Computed values

Mg2Si [Fm-3m] was studied in revPBE+D3(BJ), where its theoretical band gap equals 0.16 eV. In the lab, it shows a band gap of 0.77 eV (extrapolated to 0 K). A 2D slab of As2S3 (uniaxial strain of -2% in the sheet plane, transverse to the shortest primitive vector) was studied in SCAN, where its IP equals 5.97 eV. Within PET-OMat-S (machine-learned potential), ZnHgSe2 [R3m] is found to have a lowest optical phonon frequency at Γ (imaginary shown as negative) of 33.59 cm^-1. Within DFT (PBE), LaSiGeTaO8 [I-4m2] (biaxially strained by +1.5% in the (100) plane) (remark: doubtful) is found to have an electron effective mass of 2.20 m_e. Within DFT-LDA, Co4Mn2SiSb [R-3m] is found to have a formation energy of -0.18 eV/atom. Al2Cd2Li [P4/nmm] (with the lattice vectors of LiAg2Al2) was studied in DFT (PBEsol) (remark: doubtful), where its D(E) averaged from about 0.2 eV below to about 0.2 eV above EF equals 0.262 states/eV per atom. Within DFT (PBE), NiPt3Te4 [R3m] (uniaxial [11-20] strain of -3.6%) is found to have a D(E) averaged from about 0.2 eV below to about 0.2 eV above EF of 0.499 states/eV per atom. VBiS4 [P-6m2] (uniaxial [11-20] strain of +1.6%) was studied in PBE+D3(BJ), where its average transverse strain equals -0.686 %. Within DFT (PBEsol), θ-Al2Cu [I4/mcm] (+1% biaxial strain in the (001) plane) is found to have a unit-cell edge length a of 6.065 Å, a unit-cell parameter c of 4.806 Å, a D_calc of 4.415 g/cm3, a nearest-neighbor distance averaged over all atoms of 2.521 Å, a shortest Al nearest-neighbour distance of 2.580 Å and a longest Al bond length in the first coordination shell of 3.229 Å. Experiment gives unstrained Al2Cu (θ (tetragonal), I4/mcm) a = 6.07, c = 4.87 Å (precipitate in Al alloy matrix). Experiment gives unstrained Al2Cu (θ, I4/mcm) a density of 4.36 g/cm³. VPb3N3 [Cmcm] was studied in WC, where its formation energy equals 0.00 eV/atom. Within MACE-MPA-0 (machine-learned potential), AlNb2C MAX phase is found to have a V/N of 14.8 Å3/atom. RuSTe [Cm] (+2% biaxial strain in the (001) plane, other dimensions held) was studied in DFT (PBEsol), where its nearest-neighbor distance averaged over all atoms equals 2.423 Å, its shortest Te nearest-neighbour distance equals 2.564 Å and its longest Te bond length in the first coordination shell equals 2.898 Å.